PBEsol predicts that CaAl4O7 [C2/c, No. 15] has a formation energy of -3.1 eV/atom. As measured, it has a formation enthalpy of -3.454 eV/atom (grossite, 298 K).

vdW-DF2 gives BaGeF6 [R-3m, No. 166] a volume of 15 Å³/atom. Measurements on it find a volume of 13.63 Å³/atom (diffraction).

r²SCAN+D3(BJ) predicts that Nb4Si3GeS4 [I-42m] (on the lattice of Nb4Si3GeSe4) has a lowest optical phonon at the zone centre (negative if imaginary) of 108.1 cm⁻¹.

HSE06 predicts that Ge5Si2C [Cmm2] (at 8 GPa) has a lowest optical phonon at the zone centre (negative if imaginary) of 85.61 cm⁻¹.

HSE06 predicts that Mo3RhPt2 [P4/mmm] (remark: doubtful: it includes the strain energy of another functional's geometry) has a formation energy of -0.3 eV/atom.

PBEsol gives AlBP2 [R3m] (+1.2% shear strain between [1-100] and [0001]) a theoretical smallest direct gap of 1.460 eV.

LDA gives Zr2MoCu [P4/mmm] a formation energy of -0.1 eV/atom.

PBEsol gives In3AlAs4 [Pm, No. 6] (remark: without LO-TO splitting) a highest zone-center phonon frequency of 335 cm-1.

LDA gives tetragonal SiS2 a volume of 21 Å³/atom. In experiments on SiS2 (I-42d), the volume is 21.34 Å³/atom (diffraction).

rev-vdW-DF2 predicts that CTe2 [R-3c, No. 167] has a volume of 34 Å³/atom.

r2SCAN predicts that NaNbS2 [P-6m2, No. 187] has a volume of 18 Å³/atom. Experimentally, NaNbS2 (P63/mmc) has a volume of 17.81 Å³/atom (diffraction).

rVV10 gives ZnN6 [P21/c] (+1.5% biaxial strain in the (100) plane) a theoretical smallest direct gap of 3.654 eV.